How well do first-principles methods describe C22H16F6O2S2 (P-1)?

Volume
- expt.: 11.29 Å³/atom (298 K, diffraction)
- calculated, r2SCAN+rVV10: 10.28 Å³/atom